DFT results

AuFeOTe [Cmme], -1.5% biaxial strain in the (001) plane
functional: GGA-PBE
volume: 18.9 Å³ per atom

Ga$_3$AsSb$_2$ [Imm2]
functional: r2SCAN+SOC
volume: 26.7 Å³ per atom

β-quartz silica
functional: revPBE
volume: 14.1 Å³ per atom
measured: volume = 13.23 Å³/atom (diffraction)

WSiC2 [P63mc]
functional: PET-OMat-S (machine-learned potential)
volume: 11.7 Å³ per atom

Sc$_2$O$_2$Se [I4/mmm], at 5 GPa
functional: rev-vdW-DF2
volume: 14.1 Å³ per atom

Hf$_2$V$_2$Si$_3$Ge [Pm], +2.4% biaxial strain in the (001) plane
functional: SevenNet-0 (machine-learned potential)
volume: 15.6 Å³ per atom

ZrSnO$_4$ [C2]
functional: GGA-PBEsol
volume: 25.4 Å³ per atom

lithium thiogallate [Amm2]
functional: GGA-PBEsol
volume: 18.7 Å³ per atom
measured: LiGaS2 (Pna21): volume = 19.90 Å³/atom (diffraction)

SiSn [Cm], -0.75% biaxial strain in the (001) plane
functional: GFN1-xTB (tight binding)
volume: 26.6 Å³ per atom

CsRbSnF$_6$ [P$\bar{3}$m1], P-3m1 order with 0% unlike pairs
functional: LDA
volume: 16.5 Å³ per atom

PZT 50/50 [Pmm2]
functional: GGA-PBE
volume: 14.3 Å³ per atom

PtSb [Fm$\bar{3}$m]
functional: GGA-PBEsol
volume: 20.4 Å³ per atom
measured: PtSb (P63/mmc): volume = 20.10 Å³/atom (diffraction)

Li$_2$TaSbO$_6$ [R$\bar{3}$]
functional: revTPSS
volume: 10.6 Å³ per atom

Sc$_3$GaN$_4$ [C2/m]
functional: PET-OMat-S (machine-learned potential)
volume: 11.2 Å³ per atom

GeVFeO$_4$ [P2$_1$2$_1$2$_1$]
functional: PBE+U
volume: 12.1 Å³ per atom

Zn$_2$SeTe [P3m1]
functional: Stillinger-Weber (force field)
volume: 25.6 Å³ per atom